First-principles data

HISS gives In4AlAsSb4 in R3m a mean electron mass of 0.05 m_e.
MACE-MPA-0 (machine-learned potential) predicts that GaNiTi in P-62m, hexagonal (under biaxial strain of +0.5% in the (10-10) plane) has a volume of 14.0 Å³/atom. In experiments on unstrained GaNiTi (P-62m), the volume is 14.08 Å³/atom (diffraction).